Computed values

monoclinic K<sub>2</sub>SrZn<sub>2</sub>O<sub>4</sub> [C2/m]; DFT-r2SCAN; calculated Kane energy at the minimum direct band gap 0.85 eV
trigonal Li<sub>2</sub>ZrP<sub>2</sub> [P-3m1]; DFT-HSE06; calculated E<sub>g</sub> (direct) 1.01 eV
orthorhombic tantalum monoboride [Pnma]; PBEsol, quasi-harmonic to first order; average linear thermal expansion coefficient at 300 K (PBEsol) 4.9 ppm/K; average linear thermal expansion coefficient from 300 to 1000 K calculated with PBEsol 5.9 ppm/K; thermodynamic Gruneisen parameter γ<sub>th</sub> from PBEsol at T = 300 K 1.55
monoclinic BiBrF<sub>2</sub> [P2<sub>1</sub>/m]; r2SCAN+rVV10; total magnetic moment per atom 0.00 μB per atom
orthorhombic TaRuGe [Pnma]; DFT-r2SCAN; ρ<sub>calc</sub> 12.82 g/cm3; ΔE vs. competing phases 48 meV atom⁻¹; energy of cohesion 6.42 eV per atom; N(E<sub>F</sub>) 0.67 per eV per atom
Sc3AlN [Pm-3m]; isotropic Eliashberg theory in PBEsol; superconducting T<sub>c</sub> within the isotropic approximation to Eliashberg theory 0.0 K
tetragonal K<sub>3</sub>PdH<sub>3</sub> [P4/mbm]; r2SCAN+rVV10; average volume per atom 20.2 Å3/atom; vs experiment: K3PdH3 (P42/mnm): volume = 21.54 Å³/atom (diffraction)
cubic Rb<sub>2</sub>Sn<sub>2</sub>O<sub>3</sub> [Pm-3m]; G0W0 from r2SCAN (with r2SCAN's spin-orbit coupling added); calculated lowest direct energy gap at the G0W0 level including spin–orbit interaction 3.28 eV; calculated difference between the direct and fundamental band gaps (G0W0+SOC) 0.38 eV
tetragonal Li<sub>5</sub>CuSi<sub>2</sub> [P-4m2]; DFT-r2SCAN; total magnetic moment per atom 0.00 μB per atom
ZrNb2 [I4/mmm]; anisotropic Eliashberg theory in PBEsol; critical temperature within the anisotropic Migdal–Eliashberg formalism 16.2 K; vs experiment: ZrNb2 (Im-3m): superconducting temperature = 10.8 K
ThCuTl [P63mc]; anisotropic Eliashberg theory in PBEsol; critical temperature within the anisotropic Migdal–Eliashberg formalism 0.0 K
1T-silicon ditelluride [P-3m1]; r2SCAN+D4; worst-axis ρλ product 103.2 10⁻¹⁶ Ω m²; mean plasma frequency ω<sub>p</sub>,∥ parallel to the layers 3.98 eV
rhombohedral Ba<sub>7</sub>HfSn<sub>6</sub>O<sub>21</sub> [R-3]; a calculation of effective masses (r2SCAN on HSE06's structure, without spin-orbit coupling); energy separation between the VBM and the opposite-spin valence band edge 0.00 eV
Na3LuF6 [P-1]; DFT-r2SCAN; average volume per atom 13.4 Å3/atom
tetragonal SrBiI [I4/mmm], wavelength: 633, thickness: 10; PBEsol, from the optical spectrum; intraband plasma energy ħω_p 4.28 eV
FeOCl-type zirconium nitride iodide; DFT-r2SCAN; r2SCAN electronic dielectric constant 5.99
tetragonal LuBi<sub>2</sub>O<sub>4</sub>I [P4/mmm]; DD-r2SCANH with spin-orbit coupling; excess of the smallest direct bandgap over the fundamental bandgap at the DD-r2SCANH level 0.28 eV
orthorhombic LiCa<sub>2</sub>RhN<sub>2</sub> [Pmmm]; DFT-r2SCAN; formation energy per atom -0.72 eV per atom
tetragonal RbLiZnO<sub>2</sub> [I-4m2]; full matrix elements in PBEsol, on HSE06's bands; electron mobility calculated with full electron–phonon matrix elements 53 cm2/V·s
tetragonal MgZrN<sub>2</sub> [I4<sub>1</sub>/amd]; DD-r2SCANH with spin-orbit coupling; calculated electronic band gap 1.75 eV
In2TeSe2 [I41md]; r2SCAN+rVV10, with polar phonons by Feynman's polaron; electron large-polaron effective mass 0.214 m_e; effective mass of the large hole polaron 1.871 m_e
TiWO4 [C2/m]; r2SCAN, from the optical spectrum; intraband plasma energy ħω_p 1.88 eV
orthorhombic aluminum orthoarsenate [Cmcm]; DFT-HSE06; calculated E<sub>g</sub> (direct) 5.17 eV; ρ<sub>calc</sub> 4.36 g/cm3; ΔE vs. competing phases 73 meV atom⁻¹; vs experiment: AlAsO4 (trigonal, P3121): density = 3.36 g/cm³ (293 K, X-ray density)
triclinic CsAu(IO<sub>3</sub>)<sub>4</sub> [P1]; DFT-PBEsol; average volume per atom 17.3 Å3/atom; vs experiment: CsAu(IO3)4 (C2): volume = 17.16 Å³/atom (293 K, diffraction)